Calculated properties

r²SCAN predicts that ScAgSn (F-43m) has a DOS near EF (about ±0.2 eV) of 0.121 states/eV per atom. AM05 predicts that rock-salt PbS (at 4.5 GPa) has a calculated Eg of 0.1 eV. Experimentally, PbS (cubic, Fm-3m) at ambient pressure has a band gap of 0.41 eV (298 K). RPBE predicts that fluorite-type CoSi2 (Fm-3m) has a DOS near EF (about ±0.2 eV) of 0.356 states/eV per atom, a mean Fermi velocity ⟨vF⟩ of 7.293 10⁵ m/s, a Drude plasma energy ħω_p averaged over directions of 6.296 eV and a ρ0λ averaged over transport directions of 9.380 10⁻¹⁶ Ω m². As measured, CoSi2 (Fm-3m) has a plasma energy of 5.8 eV (optical). r²SCAN gives hexagonal close-packed Na a B0 of 8 GPa. Experiment gives Na (Im-3m) a bulk modulus of 6.42 GPa. LDA gives B1 PbSe (+3% uniaxial strain along [001]) an energy relative to the unstrained structure of 9.955 meV atom⁻¹ and a uniaxial normal stress (compression negative) of 3.731 GPa. GFN1-xTB (tight binding) gives rock-salt PbTe (Fm-3m) (+1.5% biaxial strain in the (001) plane) an energy relative to the unstrained structure of 12.44 meV atom⁻¹ and a mean in-plane normal stress in the tension-positive convention of 4.208 GPa. SevenNet-l3i5 (machine-learned potential) gives Hf2ZrNbN4 (hafnium zirconium niobium nitride) (No. 119) a C44 of 73.92 GPa, a Poisson's ratio (Voigt–Reuss–Hill average) of 0.331, a polycrystalline longitudinal sound velocity of 6.211 km/s, a polycrystalline shear wave velocity of 3.120 km/s and a Debye temperature from elastic constants of 459.3 K. GGA-PBEsol gives InScN2 (P-4m2) (on the lattice of InGaN2) a static dielectric constant κ of 11. GGA-PBEsol predicts that double perovskite InNaCs2F6 has a Poisson's ratio (Voigt–Reuss–Hill average) of 0.272, a polycrystalline longitudinal sound velocity of 3.679 km/s, a polycrystalline shear wave velocity of 2.058 km/s and a Debye temperature from elastic constants of 263.0 K. GGA-PBE gives NiAs-type CuSn (+1.2% biaxial strain in the (0001) plane) a V/N of 20 Å³ per atom. When unstrained CuSn (P63/mmc) is measured, the volume is 19.33 Å³/atom (diffraction). HSE06@PBE predicts that GaAl2Sb3 (gallium aluminum antimonide) (No. 156) has a calculated Eg of 1.1 eV. PBEsol on HSE06 bands with spin–orbit coupling predicts that GaSrSiH (No. 156) has an isotropically averaged electron mobility μe at room temperature of 253.0 cm² V⁻¹ s⁻¹, a μn (⊥ c, T = 300 K) of 327.2 cm² V⁻¹ s⁻¹, an electron mobility parallel to c at room temperature of 104.6 cm² V⁻¹ s⁻¹, an average electron mobility in the strained plane at room temperature of 327.2 cm² V⁻¹ s⁻¹, a μe at room temperature (⊥ strained plane) of 104.6 cm² V⁻¹ s⁻¹ and a μh (300 K, directional average) of 249.0 cm² V⁻¹ s⁻¹.